First-principles data

compound & symmetry & measured & theory & enthalpy of formation [eV/atom] \\
\hline
scheelite-type lead(II) molybdate & - & formation enthalpy -249.9 kcal/mol (298 K) & r²SCAN & -1.98 \\
rubidium tetrathiomolybdate & Pnma, orthorhombic & - & r²SCAN & -1.15 \\
TiNF & Pmmn & - & vdW-DF-cx & -2.34 \\
MgVO3 & P-1 & - & r2SCAN+U & -2.73 \\
PtNd2Ge3 & Pmm2, orthorhombic & - & r²SCAN & -0.98 \\
Cr7PdN16 & P-6m2, hexagonal & - & r²SCAN & -0.10 \\
V7Ti4CuO28 & P1, triclinic & - & r²SCAN & -2.47 \\
ordered Ag2Te0.5S2.5 & P-1, triclinic & - & r2SCAN+rVV10 & 0.03 \\
Rh3Ni4 & I4/mmm, tetragonal & - & r²SCAN & 0.04 \\
RuPS & P21/c, monoclinic & - & r²SCAN & -0.69 \\
Zn2Zr4O & Fd-3m, cubic & - & r²SCAN & -1.06 \\
In4NiMg & Cmcm, orthorhombic & - & r²SCAN & -0.10 \\
GaZn3O4 & I-42m, tetragonal & - & r²SCAN & -1.56 \\
Tl2Te3 & C2/c & formation enthalpy -90.2 kJ/mol (at 298 K, by electromotive force measurements) & r²SCAN & -0.23 \\
In12Pt7Sr2 & P-6, hexagonal & - & r²SCAN & -0.67 \\
kesterite SnZnAg2Te4 & - & - & HSE06 & -0.34 \\
GaCoMg & Imma, orthorhombic & - & r²SCAN & -0.20 \\
SnGe2O6 & C2/c, monoclinic & - & r²SCAN & -1.76 \\
GaZnBa & P-6m2, hexagonal & - & r2SCAN+rVV10 & -0.36 \\
AlFe4Ge & C2/m, monoclinic & - & r²SCAN & -0.11 \\
SnAl3Ba & I4mm, tetragonal & - & r²SCAN & -0.31 \\
Pt5Nd & P6/mmm, hexagonal & formation enthalpy -330 kJ/mol (powder, direct synthesis calorimetry) & r²SCAN & -0.78 \\
bismuth orthoborate & P21/c, monoclinic & - & r²SCAN & -1.99 \\
RhNi3Ge4 & P21/m, monoclinic & - & r²SCAN & -0.34 \\